{"compound": "GaB5N4P2", "space_group": "Amm2", "system": "under an applied pressure of 4.5 GPa", "method": "PBE+D3(BJ)", "length of lattice vector a [Å]": 6.014, "length of lattice vector b [Å]": 2.801, "c [Å]": 15.05, "volumetric mass density [g/cm3]": 3.167, "nearest-neighbor distance averaged over all atoms [Å]": 1.564, "minimum first-shell coordination distance d_min of P [Å]": 1.717}
{"compound": "PtSe2", "system": "sheet, +1.5% biaxial strain in its plane", "method": "r²SCAN", "electron affinity χ [eV]": 4.47}
{"compound": "wurtzite CdTe", "space_group": "P63mc", "lab value": "CdTe (P63mc): band gap = 1.47 eV (film, UV-Vis absorption)", "method": "HSE06", "calculated bandgap energy [eV]": 1.35}
{"compound": "MgAl2O4", "space_group": "I4/mmm", "method": "GGA-PBE", "remark": "doubtful", "density of electronic states g(E) within roughly 0.2 eV on either side of the Fermi level [states/eV per atom]": 0.049}
{"compound": "Ga3Al2P2Sb3", "space_group": "R3m", "method": "GGA-PBE", "E_f [eV/atom]": -0.26}
{"compound": "Na6SiWO8", "space_group": "P2", "system": "(100) plane strained biaxially by +1%, remaining dimensions unchanged", "method": "r²SCAN", "calculated bandgap energy [eV]": 3.42}
{"compound": "TiMoN2", "space_group": "P-6", "method": "r²SCAN", "density of electronic states g(E) within roughly 0.4 eV on either side of the Fermi level [states/eV per atom]": 0.282}
{"compound": "RbTl2Bi", "space_group": "Fm-3m", "method": "LAK", "mean atomic volume [Å3/atom]": 38.5}